First-principles data

1. B4PAs2Sb (R3m), -0.5% biaxial strain in the (11-20) plane: GFN1-xTB (tight binding) lowest optical phonon at the zone centre (negative if imaginary) 77.46 cm⁻¹
2. Na8Se3O (Pm-3m): PET-OMAD-S (machine-learned potential) bulk modulus 27 GPa
3. TaZnBi (I4/mmm): HSE06 hybrid DFT formation energy 0.03 eV per atom
4. MgZn2O3 (P3m1), at 15 GPa: DFT (PBEsol) lowest optical phonon at the zone centre (negative if imaginary) 59.11 cm⁻¹, mean lattice thermal conductivity at 300 K 24.64 W/(m K), lattice thermal conductivity across the c axis at 300 K 26.96 W/(m K), lattice thermal conductivity along the c axis at 300 K 20.01 W/(m K), mean lattice thermal conductivity at 300 K with a single isotope of each element 26.07 W/(m K)
5. CN (Pnnm), +1% biaxial strain in the (010) plane, other dimensions held: r2SCAN meta-GGA energy relative to the unstrained cell 3.911 meV/atom, mean in-plane stress, positive in tension 10.69 GPa
6. Zn5S2Se3 (Imm2), under uniaxial strain of +2.4% in the [010] direction: Stillinger-Weber (force field) volume 21.9 Å³ per atom
7. PtZr2S3Te3 (Cm): DFT-LDA (remark: doubtful: it includes the strain energy of another functional's geometry) formation energy -0.93 eV per atom
8. Ru2Cu3 (I4/mmm): HSE06 hybrid DFT density of states within about 0.2 eV of the Fermi level 0.617 states/eV per atom
9. YAu2Si2 (I4/mmm), +6.75% shear strain between [110] and [001]: GAM lowest optical phonon at the zone centre (negative if imaginary) 76.26 cm⁻¹
10. ScAlCO (P63mc), under uniaxial strain of +1.6% in the [1-100] direction: mTASK theoretical smallest direct gap 3.345 eV
11. Zr2Co2Au (Immm): DFT (PBEsol) density of states within about 0.2 eV of the Fermi level 0.888 states/eV per atom, spin polarisation near the Fermi level -4.06 %, shear modulus (Hill average) 45.09 GPa, Young's modulus (Hill average) 124.1 GPa, largest spin moment on one atom 0.238 μB, Poisson's ratio (Hill average) 0.376
12. Pd6FeCoAg4 (I4/mmm): PBEsol+SOC (remark: not the ground state) density of states within about 0.4 eV of the Fermi level 0.704 states/eV per atom, largest spin moment on one atom 3.118 μB, largest orbital moment on one atom, in size 0.129 μB
13. CGe3 (P-4m2): PET-OMat-S (machine-learned potential) elastic constant C44 72.91 GPa, Poisson's ratio (Hill average) 0.266, Vickers hardness (empirical estimate) 7.668 GPa, longitudinal speed of sound in a polycrystal 5.394 km/s, transverse speed of sound in a polycrystal 3.044 km/s, elastic Debye temperature 388.9 K
14. Zr2N2Se (P63/mmc), ε_biax = +0.5% in the (0001) plane: HISS (remark: without LO-TO splitting) highest zone-center phonon 703 cm⁻¹
15. Au2AgZn (P4/mmm), at 9 GPa: MS-B86bl density of states within about 0.2 eV of the Fermi level 0.277 states/eV per atom, mean Fermi velocity 10.03 10⁵ m/s
16. CuPt-ordered GaAlAs2, at 1.5 GPa: vdW-DF3-opt2 theoretical band gap 0.74 eV
17. RuNi4Al5 (P4/mmm): DFT (PBEsol) elastic constant C33 260.0 GPa, elastic constant C44 122.8 GPa, Poisson's ratio (Hill average) 0.280, longitudinal speed of sound in a polycrystal 6.839 km/s, transverse speed of sound in a polycrystal 3.779 km/s, elastic Debye temperature 546.5 K
18. Mg2Sn4Se5Te (P3m1): SCAN (remark: doubtful: the gap is so narrow that the bands may be crossed or inverted) theoretical smallest direct gap 0.154 eV
19. La2SeSHF (P3m1), m/n superlattice, m = 1, n = 1: DFT (PBEsol) bulk modulus 87 GPa
20. TiRh2Al3 (P4/mmm): DFT (PBEsol) formation energy -0.85 eV per atom
21. Hg5Se2Te3 (R3m): Stillinger-Weber (force field) shear modulus (Hill average) 15.73 GPa, Young's modulus (Hill average) 42.32 GPa, elastic constant C11 68.72 GPa, elastic constant C12 35.48 GPa, elastic constant C13 32.76 GPa, elastic constant C33 71.12 GPa
22. Ni6SnSb (P-6m2): DFT (PBEsol) bulk modulus 192 GPa
23. hexagonal Na3P (P63/mmc): PET-OMAD-S (machine-learned potential) volume 23.2 Å³ per atom; vs measured: volume 23.32 Å³/atom (165 K, diffraction)
24. Ta2WMoAs4 (Amm2): PET-OMat-S (machine-learned potential) formation energy -0.26 eV per atom
25. Ta3Ga (Pmmn): r2SCAN meta-GGA density 14.78 g/cm³, mean distance to the nearest neighbour 2.721 Å, lattice constant a 4.683 Å, lattice constant b 5.525 Å, lattice constant c 5.322 Å, mean distance from the Ta site to its 12 nearest neighbours 2.914 Å
26. Sr2PdAg (R3m): r2SCAN meta-GGA density of states within about 0.2 eV of the Fermi level 0.618 states/eV per atom, mean Fermi velocity 5.100 10⁵ m/s
27. NiZrF6 (Fm-3m), ε_biax = +1.5% in the (001) plane: AM05 volume 16.4 Å³ per atom
28. SrCaAu2Sn2 (P-3m1): HSE06 hybrid DFT (remark: without LO-TO splitting) highest zone-center phonon 206 cm⁻¹
29. Ta2CoIr3 (R-3m): r2SCAN meta-GGA density of states within about 0.2 eV of the Fermi level 1.235 states/eV per atom, shear modulus (Hill average) 132.6 GPa, Young's modulus (Hill average) 348.0 GPa, elastic constant C11 510.5 GPa, elastic constant C12 242.3 GPa, elastic constant C13 186.1 GPa
30. Sc3RhGa2 (P4/mmm): PET-OMat-S (machine-learned potential) (remark: doubtful: it relaxed to a cell whose proportions differ from the given one's by over 8%) bulk modulus 91 GPa
31. tolovkite (IrSbS) (P213): evGW0@r2SCAN theoretical smallest direct gap 2.026 eV
32. NbAl (P213): r2SCAN meta-GGA volume 17.3 Å³ per atom